{"formula": "rhombohedral MnNiTe2", "sg": "R-3m, rhombohedral", "xc": "PBEsol", "volume per atom [Å^3/atom]": 19.8}
{"formula": "monoclinic ordered In0.5Ga0.5As", "sg": "Cm, monoclinic", "xc": "PBE", "volume per atom [Å^3/atom]": 26.6}
{"formula": "cubic ordered K0.5Rb0.5MnF3", "sg": "Fm-3m, cubic", "xc": "PBEsol", "remark": "not the ground state", "volume per atom [Å^3/atom]": 15.0}
{"formula": "orthorhombic lanthanum gallium oxide", "xc": "PBEsol", "volume per atom [Å^3/atom]": 11.8, "experimental value": "volume = 11.74 Å³/atom (diffraction)"}